Computed values

Within DFT (r2SCAN), Au6Zn8Sn (R-3, No. 148) is found to have an average Au Bader charge of -0.84 e, an average Zn Bader charge of 0.55 e and an average Sn Bader charge of 0.63 e.
Within DFT (r2SCAN), Y2CuGe3 (Pmm2, No. 25) is found to have an Y 4d partial density of states at the Fermi level per eV per Y atom of 0.70, a Cu 3d partial density of states at the Fermi level per eV per Cu atom of 0.080, a Ge 4s partial density of states at the Fermi level per eV per Ge atom of 0.043 and a Ge 4p partial density of states at the Fermi level per eV per Ge atom of 0.15.
C14H12CuN8S2 (C2/c) was studied in r2SCAN+rVV10, where its linear pressure coefficient of Eg equals -55.6 meV/GPa, its computed band gap volume deformation potential equals 0.85 eV, its computed V(∂Eg^dir/∂V) equals 0.90 eV and its K equals 15.4 GPa.
Ba2HfF8 (Pnma, No. 62) was studied in hybrid DFT (HSE06), where its computed band gap Eg equals 9.2 eV.
Within DFT (r2SCAN), LaPd3Al5 (Cmcm) is found to have a mean La Bader volume of 24.1 Å3, a mean Pd Bader volume of 31.4 Å3 and a mean Al Bader volume of 9.6 Å3.
SrPd3AgIn (P-6m2) was studied in DFT (r2SCAN), where its absolute value of the nuclear quadrupole coupling constant of palladium equals 135 MHz, its highest-frequency Pd NQR line equals 40.3 MHz, its Vzz(Ag) equals -10.9 ×10²¹ V/m², its ηQ(Ag) equals 0.00, its Vzz(In) equals -16.8 ×10²¹ V/m² and its ηQ(In) equals 0.00.
In the lab, PbCuTe2O7 (Pbcm) shows a volume of 13.47 Å³/atom (296 K, diffraction). Within DFT (r2SCAN), PbCuTe2O7 (Pbcm, No. 57) is found to have a volume per atom of 14 Å³ per atom.
C8H11ClN4S (P-1) was studied in r2SCAN+rVV10 shifted to the HSE06 gap, where its direct optical absorption onset E_onset at 1 μm⁻¹ equals 3.93 eV, its computed excess of the optical onset over the energy gap equals 0.09 eV, its direct optical absorption onset E_onset at 10 μm⁻¹ equals 3.99 eV, its α_dir(589 nm) equals 0.00 per μm and its limiting efficiency of a 0.5-micrometre-thick solar cell based on the direct absorption spectrum equals 0.1 %.
Within r2SCAN+U, CaMnSnO4 (Imma, No. 74) is found to have a conduction-band effective mass of 0.38 mₑ.
Within r2SCAN+rVV10, TaNi2Se2S (P21/m, No. 11) is found to have a density of states at the Fermi level with spin-orbit coupling of 0.61 per eV per atom.
Within DFT (r2SCAN), ordered Hf0.5Zr0.5 (C2/m, No. 12) is found to have a density of electronic states at εF of 0.70 per eV per atom.
CaIn3Sn2 (Cmmm, No. 65) was studied in DFT (r2SCAN), where its crystal density equals 6.45 g cm⁻³.
MnFeAl2 (Cmmm, No. 65) was studied in DFT (r2SCAN), where its imaginary part of the interband dielectric function at 3 eV equals 15 and its imaginary part of the interband dielectric function at 5 eV equals 12.
Within DFT (r2SCAN), MgWPd6 (P4/mmm, No. 123) is found to have a distance between nearest palladium atoms of 2.69 Å, a nearest-neighbour W–Pd distance of 2.72 Å and a nearest-neighbour Mg–Pd distance of 2.76 Å.
Within DFT (r2SCAN), Zr2MoPd (P4/mmm, No. 123) is found to have a real dielectric function ε1(633 nm) of 0.52 and an optical dielectric constant (imaginary part, 633 nm) of 25.
BiCu2VO6 (P-1, No. 2) was studied in hybrid DFT (HSE06), where its computed direct band gap equals 3.46 eV and its computed Eg^SOC equals 3.36 eV.
Mg6Pd2Ag (P-3m1, No. 164) was studied in DFT (r2SCAN), where its electron occupation of the 4d subshell per palladium atom equals 9.7, its centroid of the occupied Pd 4d PDOS (EF = 0) equals -3.08 eV, its electron occupation of the 4d subshell per silver atom equals 9.9 and its centroid of the occupied Ag 4d PDOS (EF = 0) equals -5.56 eV.
Within DFT (r2SCAN), Sr2MgRh4Sb3 (P-4m2) is found to have a bulk resistivity times mean free path along the axis where the product is largest of 25.7 ×10⁻¹⁶ Ω m².
Within r2SCAN+U, Cs2RbNpCl6 (P21/c, No. 14) is found to have a spontaneous magnetization of 0.12 T.
Er6IrI10 (P-1, No. 2) was studied in r2SCAN+rVV10 shifted to the HSE06 gap, where its refractive index for 589 nm light polarised at an angle of 19° to the a-axis equals 2.47, its index of refraction at 589 nm along a principal axis tilted 35° from b equals 2.73 and its refractive index at 37° from [001] at a wavelength of 589 nm equals 2.83.
Pb2MgFeO6 (R3, No. 146) was studied in r2SCAN+U, where its electron occupation of the 2p subshell per oxygen atom equals 5.0 and its centroid of the occupied O 2p PDOS (EF = 0) equals -3.42 eV.
Within r2SCAN+rVV10, YIn2AlSe6 (C2/c) is found to have a Vzz(Al) of -1.49 ×10²¹ V/m², a ηQ(Al) of 1, an absolute value of the nuclear quadrupole coupling constant of aluminum of 5.28 MHz and a highest-frequency Al NQR line of 1.40 MHz.
Within r2SCAN+rVV10, C4H16Cl6N2Ti (Pnnm, No. 58) is found to have a valence-band separation Ev1 − Ev2 of 0.00 eV.
Within DFT (r2SCAN), anti-rutile Ti2N is found to have a reflectivity at 450 nm of 47 %, a reflectivity at 550 nm of 51 %, a reflectivity at 633 nm of 49 % and a reflectivity at 650 nm of 49 %.
Mn2FeF6 (P42/mnm, No. 136) was studied in r2SCAN+U, where its net spin moment equals 0.0 Bohr magnetons per atom.
CaS3O10 (P21/c, No. 14) was studied in DFT (r2SCAN), where its valence-band separation Ev1 − Ev2 equals 0.00 eV.
Rb3Y2InS6 (C2/m, No. 12) was studied in r2SCAN+rVV10 shifted to the HSE06 gap, where its long-wavelength index of refraction equals 2.20, its optical permittivity ε_opt equals 4.84, its refractive index at a wavelength of 589 nm equals 2.32, its long-wavelength Δn equals 0.103, its birefringence Δn at 589 nm equals 0.147 and its Abbe number (νd) equals 12.
Sc4Mg3Ru (P4/mmm, No. 123) was studied in DFT (r2SCAN), where its electron occupation of the 3d subshell per scandium atom equals 2.0, its centroid of the occupied Sc 3d PDOS (EF = 0) equals -1.30 eV, its electron occupation of the 4d subshell per ruthenium atom equals 7.5 and its centroid of the occupied Ru 4d PDOS (EF = 0) equals -2.20 eV.
Rh4Zn3Ga (P4/mmm, No. 123) was studied in DFT (r2SCAN), where its volume-specific absorption cross-section σ_abs/V of a small sphere in H₂O (400–700 nm) equals 18 μm²/μm³ and its volume-specific absorption cross-section σ_abs/V of a small sphere in H₂O (700–1350 nm) equals 8.2 μm²/μm³.
ScNiIrSi3 (I4/mmm, No. 139) was studied in DFT (r2SCAN), where its density of states at the Fermi level with spin-orbit coupling equals 0.35 per eV per atom and its E_coh (SOC) equals 5.59 eV per atom.
Within r2SCAN+rVV10, C10H8Cl2N2OPb (C2, No. 5) is found to have a mean N Bader volume of 12.5 Å3, a mean H Bader volume of 6.0 Å3, a mean Pb Bader volume of 23.5 Å3, a mean C Bader volume of 10.6 Å3, a mean O Bader volume of 16.5 Å3 and a mean Cl Bader volume of 34.0 Å3.
Within DFT (r2SCAN), Y2Pd3AgGe4 (P-4m2, No. 115) is found to have a volume-specific absorption cross-section σ_abs/V of a small sphere in H₂O (400–700 nm) of 23 μm²/μm³ and a volume-specific absorption cross-section σ_abs/V of a small sphere in H₂O (700–1350 nm) of 6.0 μm²/μm³.